Calculated properties

CdPb2S4Sn in No. 99 (+1% biaxial strain in the (001) plane) was studied in BEEF-vdW, where its E(ε) − E(0) equals 1.665 meV atom⁻¹ and its average in-plane stress (tensile positive) equals 1.105 GPa.
Within vdW-DF2, BiP4Sb3Te4 in No. 1 (remark: doubtful: it relaxed to a cell whose proportions differ from the given one's by over 8%) is found to have a bulk elastic modulus of 14 GPa.
Ga2NiRh3 in No. 164 (-3% uniaxial strain along [1-100]) was studied in MACE-MPA-0 (machine-learned potential), where its E(ε) − E(0) equals 6.739 meV atom⁻¹ and its uniaxial stress (+ tensile, − compressive) equals -5.731 GPa.
Within r2SCAN meta-GGA, Al6C3N2 in R-3m is found to have a V/N of 11.2 Å3/atom. As measured, it has a volume of 11.08 Å³/atom (diffraction).
FeMnNi3 in No. 44 was studied in r2SCAN meta-GGA (remark: doubtful: it relaxed to a cell whose proportions differ from the given one's by over 8%), where its formation energy from the elements equals -0.13 eV/atom.
NiPtSe2 in Pnnm was studied in HSE06 hybrid DFT, where its calculated bandgap energy equals 0.00 eV.
Within MEAM (force field), CoNi2 in C2/m is found to have a bulk elastic modulus of 198 GPa.
CaZrPI in R3m was studied in HSE06 hybrid DFT, where its calculated bandgap energy equals 0.00 eV.
ThSi2-type Si2Y was studied in HSE06 hybrid DFT (remark: doubtful: it includes the strain energy of another functional's geometry), where its formation energy from the elements equals -0.56 eV/atom.
MnO3Sr2 in No. 15 was studied in r2SCAN meta-GGA (remark: not the ground state), where its V/N equals 15.6 Å3/atom.
Within GGA-PBEsol, PS4Sr in No. 2 is found to have a V/N of 24.4 Å3/atom.
Within GGA-PBEsol, I5In4Na in No. 166 (+2.4% biaxial strain in the (0001) plane) is found to have a calculated lowest direct band-gap energy E_dir of 1.142 eV.
Within SCAN, tetragonal CaO3Ti (-2.25% uniaxial strain along [001], other dimensions held) is found to have a calculated lowest direct band-gap energy E_dir of 2.815 eV. Measurements on unstrained CaO3Ti (orthorhombic perovskite, Pnma) find a smallest direct gap of 3.5 eV (Gamma-Gamma, approximate).
Within HSE06 hybrid DFT, Hg3S4Zn in No. 215 is found to have a calculated lowest direct band-gap energy E_dir of 1.033 eV.
Within r2SCAN meta-GGA, NiPtZr2 in No. 11 is found to have a D_calc of 10.10 g/cm³, a mean distance to the closest neighbouring atom of 2.716 angstrom, a cell parameter a of 5.395 angstrom, a b-axis lattice constant of 4.165 angstrom, a length of lattice vector c of 6.727 angstrom and an angle between the a and c axes of the conventional cell of 108.5 °.
F6MgRb2Zn in No. 225 was studied in r2SCAN meta-GGA, where its conduction-band effective mass equals 0.51 m0.
Ga3Nb2Ti in No. 65 was studied in HSE06 hybrid DFT, where its lowest q = 0 optical phonon frequency ν_opt (minus sign if imaginary) equals 154.6 cm^-1.
Within SOGGA11, MnNi5Cu6 in Immm (at 6 GPa) is found to have a near-Fermi-level density of states (DOS, window half-width ≈ 0.4 eV) of 1.048 states/eV per atom, a near-EF spin polarization of -10.73 % and a highest spin moment of any atom of 3.240 Bohr magnetons.
Within r2SCAN meta-GGA, W3MoSi8 in Cmmm (+2.4% biaxial strain in the (010) plane) is found to have a cell parameter a of 6.581 angstrom, a b-axis lattice constant of 15.50 angstrom, a length of lattice vector c of 3.287 angstrom, a D_calc of 8.639 g/cm³, a mean distance to the closest neighbouring atom of 2.567 angstrom and a shortest center-to-vertex distance in the Si coordination polyhedron of 2.547 angstrom.
Within MACE-MPA-0 (machine-learned potential), LiSe8 in No. 8 (remark: doubtful: it relaxed to a cell whose proportions differ from the given one's by over 8%) is found to have a formation energy from the elements of -0.09 eV/atom.
Mg2S4Si in No. 164 (-2% uniaxial strain along [11-20]) was studied in HSE06 hybrid DFT, where its V/N equals 19.7 Å3/atom.
Within HLE16, CS2 in No. 136 (remark: doubtful) is found to have a hole effective mass (harmonic mean over directions) of 1.866 m0.
Within DD-RSH-CAM, Cl2PtS in No. 2 (+2.4% biaxial strain in the (100) plane) is found to have a calculated bandgap energy of 3.51 eV.
HfZrIr6B in F-43m (+3% biaxial strain in the (001) plane) was studied in DFT-LDA, where its near-Fermi-level density of states (DOS, window half-width ≈ 0.2 eV) equals 0.432 states/eV per atom.
AlMnPtTi in No. 216 was studied in r2SCAN meta-GGA, where its formation energy from the elements equals -0.72 eV/atom.
Within GGA-PBEsol, TaCrNi6 in Pmm2 is found to have a cell parameter a of 4.105 angstrom, a b-axis lattice constant of 4.999 angstrom, a length of lattice vector c of 4.386 angstrom, a D_calc of 10.80 g/cm³ and a mean distance to the closest neighbouring atom of 2.438 angstrom.
Within HSE06 hybrid DFT, BiCa4N2SbZn2 in No. 123 (P4/mmm order with 100% unlike pairs) (remark: doubtful: it includes the strain energy of another functional's geometry) is found to have an energy relative to the I4/mmm ordering of -0.887 meV atom⁻¹.
C9H8BrNO in No. 2 (at 8 GPa) was studied in r²SCAN0, where its calculated lowest direct band-gap energy E_dir equals 4.669 eV.
AlCd8 in No. 139 was studied in HSE06 hybrid DFT, where its calculated bandgap energy equals 0.00 eV.
FeGaY in No. 129 (+2% biaxial strain in the (110) plane, other dimensions held) was studied in r2SCAN meta-GGA, where its mean distance to the closest neighbouring atom equals 2.579 angstrom, its shortest center-to-vertex distance in the Ga coordination polyhedron equals 2.448 angstrom and its distance from gallium to the furthest atom in its first coordination sphere equals 2.448 angstrom.
Mg2O8Sb2Sr in No. 148 (+2.25% biaxial strain in the (0001) plane, other dimensions held) was studied in GGA-PBEsol, where its calculated lowest direct band-gap energy E_dir equals 1.773 eV.
Cr5Ir in No. 123 was studied in r2SCAN meta-GGA (remark: doubtful), where its near-Fermi-level density of states (DOS, window half-width ≈ 0.2 eV) equals 0.780 states/eV per atom, its near-EF spin polarization equals 89.09 % and its highest spin moment of any atom equals 2.777 Bohr magnetons.